Compound & Space group & System & Theory & Remark & Result & observed \\
\hline
HfZr$_4$Se$_5$Te$_5$ & P3m1 & +3% axial strain in the [1-100] direction & r2SCAN+rVV10 & - & lattice constant a 3.970 Å; lattice constant c 32.28 Å; density 6.049 g/cm³; mean distance to the nearest neighbour 2.775 Å; shortest distance from Te to its first shell of neighbours 2.867 Å; longest distance from Te to its first shell of neighbours 2.948 Å & - \\
SrCaB4C4 & P4/nbm & - & PET-OMAD-S (machine-learned potential) & - & volume 11.0 Å³ per atom & - \\
Li$_2$CuSbS$_4$ & Pc & biaxially strained by -2% in the (001) plane & TASK & - & calculated smallest direct gap 1.589 eV & - \\
Zr$_2$FePd & P4/mmm & parallel (FM) spin order & LDA & doubtful & volume 16.3 Å³ per atom & - \\
Ni$_8$B$_3$C & P422 & biaxially strained by +1.2% in the (110) plane & HISS & - & calculated band gap 0.00 eV & - \\
Cs2AgAuCl6 & I4/mmm & +2.4% uniaxial strain along [001] & LDA & - & volume 26.8 Å³ per atom & unstrained Cs2AgAuCl6 (I4/mmm): volume = 29.98 Å³/atom (diffraction) \\
Sc$_2$RuPd & Fm-3m & - & HSE & - & density of states within about 0.2 eV of the Fermi level 0.242 states/eV per atom; mean Fermi velocity 6.647 10⁵ m/s & - \\
MgHgTe$_2$ & Pmn2$_1$ & -0.75% axial strain in the [010] direction & rSCAN & - & electron effective mass 0.10 electron masses & - \\